Simulation summary

crystal	space group	system	theory	remark	result	observed
BaCa2Zn3O3S3	R3	-	PBEsol	-	total (electronic + ionic) dielectric constant 12	-
Mg2AgAl	P63/mmc	-	r2SCAN+SOC	-	DOS within ~0.2 eV of EF 0.241 states/eV per atom	-
Sr2Ag4Ga2SnSi	C2	-	MACE-MPA-0 (machine-learned potential)	-	mean atomic volume 23 A^3/atom	-
SrSi2	P63/mmc	-	PBEsol	-	room-temperature resistivity 29 μΩ cm	-
SrMg2Ag3	P6/mmm	-	HSE06	-	mean atomic volume 23 A^3/atom	-
Ni2CuSn	I4/mmm	-	LDA	doubtful: it includes the strain energy of another functional's geometry	enthalpy of formation -0.2 eV atom⁻¹	-
Ta5Pt	Cmmm	-	r2SCAN	without LO-TO splitting	highest-frequency Γ mode without LO–TO splitting 186 cm⁻¹	-
GaAl2N3	I4/mmm	under biaxial strain of +1.6% in the (001) plane, other dimensions fixed	LDA+SOC	-	computed min. direct gap 2.986 eV	GaAl2N3 (alloy, P63mc): band gap 4.87 eV (film, optical transmittance and reflectance)
Sr2AgMg	P4/mmm	-	SG4	-	lowest Γ-point phonon frequency excluding acoustic modes (imaginary reported as negative) 72.36 cm⁻¹	-
MgZrPbO5	P-1	-	r2SCAN	-	ρ_calc 6.551 g/cm^3; nearest-neighbor distance averaged over all atoms 2.060 Å; a-axis lattice constant 5.413 Å; unit-cell parameter b 6.030 Å; lattice parameter c 7.437 Å; Mg-site bond length averaged over the 6 nearest neighbours 2.143 Å	-
HfTi2C	Cmmm	-	MACE-MPA-0 (machine-learned potential)	-	enthalpy of formation -0.4 eV atom⁻¹	-
Ba2GaTaO6	Fm-3m	-	r2SCAN	-	Hill-averaged Poisson ratio 0.270; polycrystalline longitudinal sound velocity 6.165 km s⁻¹; vt (polycrystal) 3.461 km s⁻¹; θD^el 485.9 K	-
BaSrAg4Ge2Si2	Amm2	+4.5% biaxial strain in the (001) plane, other dimensions held	WC	-	DOS within ~0.2 eV of EF 0.360 states/eV per atom	-
InAlWO6	P-31c	-	r2SCAN+D3(BJ)	-	enthalpy of formation -2.5 eV atom⁻¹	-
MgCd2HgTe4	P-42m	at 4 GPa	SG4	-	mean atomic volume 31 A^3/atom	-
Li2BaMg2Ge2	R-3m	-	PET-OMAD-S (machine-learned potential)	-	enthalpy of formation -0.4 eV atom⁻¹	-
HfMnPdRh	F-43m	-	HSE06	doubtful: the cell is unstable against strain in DFT	elastic stiffness coefficient c11 129.5 GPa; elastic stiffness coefficient c12 173.8 GPa; elastic stiffness coefficient c44 68.72 GPa	-
SrRhZn	P-6m2	-	PET-OMat-S (machine-learned potential)	-	Voigt–Reuss–Hill shear modulus 19.60 GPa; Hill-averaged Young's modulus 52.79 GPa; elastic stiffness coefficient c11 103.0 GPa; elastic stiffness coefficient c12 74.49 GPa; elastic stiffness coefficient c13 32.29 GPa; elastic stiffness coefficient c33 66.03 GPa	-
Te4Sb3AsBr4	Cm	-	rVV10	-	enthalpy of formation -0.4 eV atom⁻¹	-
SrRh2B2N	I4/mmm	at 5 GPa	rev-vdW-DF2	-	mean atomic volume 12 A^3/atom	-
Ru3AgNi2	P3m1	-	PET-OMat-S (machine-learned potential)	-	Voigt–Reuss–Hill shear modulus 89.84 GPa; Hill-averaged Young's modulus 234.6 GPa; elastic stiffness coefficient c11 369.5 GPa; elastic stiffness coefficient c12 147.8 GPa; elastic stiffness coefficient c13 111.9 GPa; elastic stiffness coefficient c33 333.7 GPa	-
ilmenite-type NiTiO3	-	[1-100] axis strained uniaxially by +1.5%	r2SCAN	not the ground state	maximum local spin moment 1.657 Bohr magnetons; total energy per atom referenced to zero strain 1.701 meV/atom; uniaxial stress σ (positive in tension) 3.641 GPa	unstrained NiTiO3 (R-3): ordered moment 2.25 μB (for Ni)
Sr2Co2GaGe	P4mm	-	r2SCAN-L	doubtful: it relaxed to a cell whose proportions differ from the given one's by over 8%	enthalpy of formation -0.3 eV atom⁻¹	-
In4GaAs3Sb2	Cm	-	SevenNet-l3i5+D3(BJ) (machine-learned potential)	-	θD^el 192.6 K	-